SiC [P-6m2], free-standing 2D crystal, 2-layer-thick film
functional: DFT-LDA
remark: doubtful
ionization potential (IP): 5.00 eV
measured: SiC (cubic, F-43m): ionisation energy 7 eV (photoemission threshold)

orthorhombic GeS, free-standing 2D crystal, 2-layer-thick film
functional: optB86b-vdW
ionization potential (IP): 5.06 eV
measured: GeS (orthorhombic (GeS-type, Pnma)): ionisation energy 5.7 eV (photoemission)

Ga2AlP3(11-20) surface [P3m1], d_slab = 5.7 Å
functional: HSE06@PBE
ionization potential (IP): 5.95 eV

SnGeSb2Te5(010) surface [Cm], d_slab = 6.2 Å
functional: DFT (PBEsol)
ionization potential (IP): 4.48 eV

SnGeSi4 [Imm2], (100) surface, 4.0 Å film, hydrogen-capped
functional: DFT (PBEsol)
ionization potential (IP): 4.76 eV

ordered Sn0.25Si0.75(11-20) surface [R3m], 8.1 Å film with H-terminated surfaces
functional: HSE06 hybrid DFT
ionization potential (IP): 5.07 eV

InGa2AlP4(010) surface [Cm], d_slab = 9.8 Å
functional: r2SCAN meta-GGA
ionization potential (IP): 5.67 eV

MgTaNbO6(100) surface [P-421m], d_slab = 7.1 Å
functional: HSE06@PBE
ionization potential (IP): 9.17 eV

wurtzite ZnS(10-10) surface, d_slab = 6.7 Å
functional: DFT (PBEsol)
ionization potential (IP): 6.06 eV
measured: ZnS (phase not stated): ionisation energy 7.5 eV (photothreshold)

KMgBi, (100) slab, slab thickness of about 7 Å, indexed in the ordered cell, K atoms nearest the surface replaced with In
functional: DFT (PBEsol)
ionization potential (IP): 4.54 eV

TiO2(B) [C2/m], (001) surface, d_slab = 12.7 Å
functional: DFT (PBE)
ionization potential (IP): 6.91 eV
measured: TiO2 (P42/mnm): ionisation energy 7.36 eV (single crystal, (001) face, photoelectron spectroscopy)

ferroelectric orthorhombic HfO2(100) surface, d_slab = 5.2 Å
functional: DFT (PBE)
ionization potential (IP): 7.18 eV